As measured, Cs2CdGe3Se8 (P212121) has a volume of 31.10 Å³/atom (293 K, diffraction). When Cs2CdGe3Se8 in P212121 is calculated with HSE06, the volume is 34.7 Å3/atom.